DFT results

DFT (PBE) predicts that La3Se2S in Immm has a volume of 27 Å3/atom.
DFT (PBEsol) gives Ru4Te5Se3 in R3 a volume of 20 Å3/atom.
DFT (PBEsol) predicts that LaB6 in Pm-3m has a volume of 10 Å3/atom. Measurements on it find a volume of 10.26 Å³/atom (diffraction).
DFT-LDA gives MnMoO4 in P2/c (remark: not the ground state) a volume of 10 Å3/atom. Experiment gives MnMoO4 (C2/m) a volume of 14.23 Å³/atom (diffraction).
DFT (PBEsol) predicts that Y3In2AlGa2N8 in Cm has a volume of 12 Å3/atom.
DFT (PBEsol) predicts that Ta2HfSi6 in C222 has a volume of 15 Å3/atom.
Vashishta (force field) predicts that α-cristobalite SiO2 in P4_12_12 has a volume of 14 Å3/atom. As measured, SiO2 (P41212) has a volume of 14.40 Å³/atom (338 K, diffraction).
DFT (PBEsol) predicts that BaSrZr2O6 in P4/mmm (remark: doubtful) has a volume of 14 Å3/atom.
DFT (PBEsol) predicts that Ag2Cu3Al5 in C2/m has a volume of 15 Å3/atom.
SevenNet-l3i5 (machine-learned potential) predicts that Ta2TiVO8 in Cm has a volume of 13 Å3/atom.
r2SCAN+rVV10 predicts that graphite (C) in P63/mmc has a volume of 9 Å3/atom. As measured, it has a volume of 8.82 Å³/atom (diffraction).
DFT (PBEsol) gives Co2InSb in P2_1 a volume of 15 Å3/atom.